crystal & space group & system & theory & remark & result & measured \\
\hline
ErFeO3 & Pnma & on the r2SCAN+D4 structure & HSE06 & on the structure from r²SCAN+D4, of the electrons alone, at long wavelengths & refractive index 2.23; birefringence 0.0575 & - \\
Bi2MoO6 & P21/c & - & PBE+D3 & D3 may have made this false; of the electrons alone, at long wavelengths & refractive index 2.38; birefringence 0.0409 & - \\
monazite NdPO$_4$ & - & - & r2SCAN & of the electrons alone, at long wavelengths & refractive index 1.82; birefringence 0.0696 & refractive index 1.793 (monazite, at 589 nm, least principal value, natural mineral) \\
MnWO4 & P2/c & on the r2SCAN+U structure & r2SCAN+U with independent particles and HSE06's gap, at long wavelengths & - & refractive index 2.25; birefringence 0.172 & refractive index 2.22 (huebnerite, at 589 nm), size of the birefringence 0.13 (hübnerite, single crystal, at 589 nm) \\
triclinic Ag$_2$Mo$_2$O$_7$ & - & - & r2SCAN0 & of the electrons alone, at long wavelengths & refractive index 2.07; birefringence 0.144 & - \\
orthorhombic Bi2ZnB2O7 (bismuth zinc oxyborate) & No. 32 & - & PBEsol & of the electrons alone, at long wavelengths & refractive index 2.17; birefringence 0.0733 & - \\
NaCl-type NaI & - & - & B3LYP & of the electrons alone, at long wavelengths & refractive index 1.74; birefringence 0.000 & refractive index 1.85 (single crystal) \\
tetragonal BaO$_2$ & - & - & HSEsol & of the electrons alone, at long wavelengths & refractive index 1.82; birefringence 0.0739 & refractive index 1.85 (at 589 nm, greatest principal value) \\
CdTe & - & - & revPBE & of the electrons alone, at long wavelengths & refractive index 2.98; birefringence 0.000 & refractive index 2.6 (at 10000 nm) \\
CaSnSiO5 & C2/c & - & r2SCANh & of the electrons alone, at long wavelengths & refractive index 1.76; birefringence 0.0456 & refractive index 1.784 (malayaite, at 589 nm, single value given for biaxial mineral) \\
calcite-type MgCO$_3$ & - & - & BLYP & of the electrons alone, at long wavelengths & refractive index 1.65; birefringence 0.192 & refractive index 1.65 (magnesite, orientation-averaged, visible, relative to air), size of the birefringence 0.202 (magnesite, single crystal, at 589 nm) \\
corundum-type Mg$_4$Ta$_2$O$_9$ & - & - & B3LYP & of the electrons alone, at long wavelengths & refractive index 1.86; birefringence 0.0199 & - \\
AlSb & F-43m & - & HSEsol & of the electrons alone, at long wavelengths & refractive index 3.16; birefringence 0.000 & refractive index 3.2 (cubic, at 5000 nm) \\
Ba3Sr2Ti5O15 & C2/m & - & HSE06+D3 & of the electrons alone, at long wavelengths & refractive index 2.30; birefringence 0.00300 & Ba0.6Sr0.4TiO3 (alloy, Pm-3m): refractive index 2.2 (film, at 790 nm) \\
cubic perovskite RbCoF$_3$ & - & - & PBE & of the electrons alone, at long wavelengths & refractive index 1.76; birefringence 0.000 & refractive index 1.511 (at 589 nm) \\
MgO & Fm-3m & - & r2SCAN & of the electrons alone, at long wavelengths & refractive index 1.71 & refractive index 1.736 (fcc, at 589 nm) \\
Ba$_3$MgTa$_2$O$_9$ & P-3m1, No. 164 & - & r2SCAN0 & of the electrons alone, at long wavelengths & refractive index 1.97; birefringence 0.0195 & - \\
Pb5(PO4)3Cl & P63/m & - & PBE & of the electrons alone, at long wavelengths & refractive index 2.07; birefringence 0.00220 & refractive index 2.058 (pyromorphite, at 589 nm), size of the birefringence 0.012 (pyromorphite, at 589 nm) \\
spinel CoCr2O4 & Fd-3m & - & PBE0 & of the electrons alone, at long wavelengths & refractive index 2.16; birefringence 0.000 & - \\
Ba$_3$NiTa$_2$O$_9$ & P-3m1, No. 164 & - & PBE0 & of the electrons alone, at long wavelengths & refractive index 2.07; birefringence 0.0142 & - \\
rock-salt RbCl & - & - & HSE06+D3 & of the electrons alone, at long wavelengths & refractive index 1.51; birefringence 0.000 & refractive index 1.549 (at 300 nm) \\
SrGa$_2$O$_4$ & P2$_1$/c, No. 14 & - & r2SCANh & of the electrons alone, at long wavelengths & refractive index 1.75; birefringence 0.0365 & - \\
rock-salt CaS & - & - & BLYP & of the electrons alone, at long wavelengths & refractive index 2.19; birefringence 0.000 & - \\
columbite MnNb$_2$O$_6$ & - & - & HSE06 & of the electrons alone, at long wavelengths & refractive index 2.18; birefringence 0.108 & - \\
spinel CdCr2Se4 & Fd-3m & on the r2SCAN structure & r2SCAN with independent particles and r2SCAN's gap & at long wavelengths & refractive index 3.17; birefringence 0.000 & refractive index 3.02 (spinel, 298 K) \\
Sr(NO$_3$)$_2$ & Pa-3, No. 205 & - & PBE0 & of the electrons alone, at long wavelengths & refractive index 1.53; birefringence 0.000 & refractive index 1.587 (powder, at 589 nm, grain immersion) \\
Ba2YTaO6 & Fm-3m & - & PBEsol & of the electrons alone, at long wavelengths & refractive index 2.16; birefringence 0.000 & - \\
alpha-Cr$_2$O$_3$ & - & - & PBE0 & of the electrons alone, at long wavelengths & refractive index 2.28; birefringence 0.0392 & refractive index 2.5 (eskolaite, approximate value) \\
MgGa2S4 & C2/c & on the r2SCAN+rVV10 structure & r2SCAN & of the electrons alone, at long wavelengths & refractive index 2.29; birefringence 0.0658 & - \\
t-ZrO$_2$ & - & - & BLYP & of the electrons alone, at long wavelengths & refractive index 2.31; birefringence 0.179 & ZrO2 (phase not stated): size of the birefringence 0.07; ZrO2 (tetragonal, P42/nmc): refractive index 2.05 (film, visible region, approximate) \\
Ca$_4$GdO(BO$_3$)$_3$ & Cm, No. 8 & - & HSEsol & of the electrons alone, at long wavelengths & refractive index 1.72; birefringence 0.0345 & size of the birefringence 0.035 (single crystal, at 532 nm) \\
AgI & F-43m & - & r2SCAN+rVV10 & of the electrons alone, at long wavelengths & refractive index 2.18; birefringence 0.000 & refractive index 2.22 (sphalerite, at 589 nm); AgI (iodyrite, P63mc): size of the birefringence 0.01 (single crystal, at 589 nm) \\